{"compound": "In2Al2As3Sb", "space_group": "No. 5", "method": "PET-MAD-S 1.6 (machine-learned potential)", "Voigt–Reuss–Hill shear modulus [GPa]": 29.44, "VRH-averaged elastic modulus E [GPa]": 75.55, "frequency of the highest optical mode at Γ in the computed cell [1/cm]": 343.4}
{"compound": "hcp Co", "space_group": "P63/mmc", "observed": "volume = 11.08 Å³/atom (diffraction)", "method": "GGA-PBEsol", "average volume per atom [Å3/atom]": 10}